Computed values

At the r²SCAN level, EuGe2-type BaSi₂ (-2.4% uniaxial strain parallel to [0001]) shows a mean lateral strain ε_lat of 0.393 %.

According to evGW@r²SCAN, orthorhombic Cd₂SnO₄ (+0.75% uniaxial strain parallel to [001]) has a computed lowest direct bandgap of 2.007 eV.

At the mBJ level, cubic Rb₂CsIrO₆ in #225 shows a conduction-band effective mass of 2.55 mₑ.

At the SCAN+rVV10 level, tetragonal CuH₄WNS₄ in #82 shows a conduction-band effective mass of 2.30 mₑ.

According to M11, tetragonal In₂BP₃ in #119 (-1% (001) biaxial strain) has a computed band gap E_g of 5.4 eV.

At the PET-OMat-S (machine-learned potential) level, rhombohedral Sc₆AlN₇ in #148 shows a lowest zone-center optical phonon frequency (negative if imaginary) of 197.9 1/cm, an isotropic average of the lattice thermal conductivity tensor at 300 K of 11.30 W/(m K), a κ_ph(300 K) perpendicular to the c axis of 11.20 W/(m K), a c-axis phonon thermal conductivity κ_ph at T = 300 K of 11.49 W/(m K) and an orientation-averaged phonon thermal conductivity at 300 K for isotopically pure material of 11.30 W/(m K).

According to r²SCAN, rhombohedral InSbO₃ in #160 has a conduction-band effective mass of 0.47 mₑ.

At the r²SCAN level, tetragonal Hf₄PtCu in #123 shows a ρλ along the c-axis of 38.98 10⁻¹⁶ Ω m².

According to r²SCAN, orthorhombic Mo₃Al₅ in #65 (remark: without LO-TO splitting) has a maximum zone-center phonon frequency (no LO-TO splitting) of 405 1/cm.

At the PET-OMat-S (machine-learned potential) level, cubic Ti₃NbC in #221 shows an atomic volume of 15 Å3/atom.

At the GGA-PBEsol level, triclinic Cs₂Ga₂BrCl₅ in #1 (+2% biaxial strain in (001), no Poisson relaxation) shows a lowest zone-center optical phonon frequency (negative if imaginary) of 26.43 1/cm, an orientationally averaged electronic relative permittivity ε_r,∞ of 2.735 and a static refractive index n(0) averaged over directions of 1.654.

According to r²SCAN, zircon (ZrSiO₄) (+4.5% biaxial strain in (110), no Poisson relaxation) has an average nearest-neighbour interatomic distance of 1.751 Å, a shortest center-to-vertex distance in the O coordination polyhedron of 1.661 Å and a longest O bond length in the first coordination shell of 1.661 Å.

According to HSE, tetragonal ScPt₂Cd in #119 (lattice parameters set to ScPt₂In values) has an electronic density of states near the Fermi level (within about 0.2 eV) of 0.310 states/eV per atom and a ⟨v_F⟩ of 6.685 10⁵ m/s.

At the GGA-PBEsol level, Ca4PbTe5 in I4/mmm (+1.8% shear strain between [100] and [001]) shows a lowest zone-center optical phonon frequency (negative if imaginary) of 26.92 1/cm.

According to GGA-PBEsol, triclinic AgZnVS₃O in #1 has an avg. distance from S to its 2 NNs of 2.244 Å.

According to r²SCAN, trigonal Hg₆SSe₅ in #156 (remark: without LO-TO splitting) has a maximum zone-center phonon frequency (no LO-TO splitting) of 244 1/cm.

According to LDA, fcc Ca in Fm-3m has an atomic volume of 38 Å3/atom. Experiment gives it a volume of 43.93 Å³/atom (298 K, diffraction).

At the GGA-PBEsol level, 10H-SiC in P3m1 (+1% uniaxial strain along [0001]) shows an atomic volume of 10 Å3/atom. Measurements on unstrained SiC (P3m1) find a volume of 10.34 Å³/atom (diffraction).

At the N12 level, cubic CuAgZn₂ in #225 (remark: without LO-TO splitting) shows a maximum zone-center phonon frequency (no LO-TO splitting) of 175 1/cm.

At the r²SCAN level, orthorhombic MgPt₅ in #65 shows an atomic volume of 15 Å3/atom.

At the HSE level, tetragonal LiNaAl₂S₄ in #82 (lattice parameters set to LiAgAl₂S₄ values) shows a computed lowest direct bandgap of 4.903 eV.

According to r²SCAN+SOC, triclinic Mg₂Zn₃CdS₂Se₄ in #1 has a computed band gap E_g of 2.3 eV.

According to vdW-DF-cx, tetragonal Pt₃Ge in #140 (remark: doubtful: it includes the strain energy of another functional's geometry) has a formation energy from the elements of -0.3 eV/atom.

At the HISS+SOC level, Cu2HgSiSe2Te2 in C2 shows a computed band gap E_g of 1.2 eV.